Simulation summary

Q: What does PET-MAD-S 1.6+D3(BJ) (machine-learned potential) give for cubic Cs2ZrI6?
A: The volume is 43.0 Å³ per atom.

Q: What does HSEsol give for Mg3Sb2 (P-3m1) (-2.25% biaxial strain in the (0001) plane)?
A: The theoretical smallest direct gap is 2.035 eV.

Q: What does r2SCAN meta-GGA give for GeHfO4 (P-421m)?
A: The mean electron mass is 0.48 electron masses.

Task: estimate the DFT (PBE) result for LaZn2GaAs (P4/nmm).
Answer: energy of formation -0.51 eV per atom

Q: What does DFT (PBE) give for CsPbBr2Cl (P4/mmm) (biaxially strained by +2% in the (110) plane)?
A: The theoretical smallest direct gap is 1.876 eV.
As measured, unstrained CsPbBr2Cl (alloy, Pnma) has a band gap of 2.59 eV.

Task: estimate the GLLB-SC result for K3As (Fm-3m) (biaxially strained by +1% in the (110) plane).
Answer: theoretical band gap 2.76 eV

Task: estimate the rev-vdW-DF2 result for PdBrCl (Cc) (uniaxial strain ε = -1% along [100]).
Answer: hole mass (harmonic mean over directions) 1.754 m_e, energy relative to the unstrained cell 0.324 meV/atom and uniaxial stress, positive in tension -0.293 GPa

Task: estimate the PET-OMAD-S (machine-learned potential) result for Zn2SSe (F-43m).
Answer: energy relative to the R3m order -0.013 meV/atom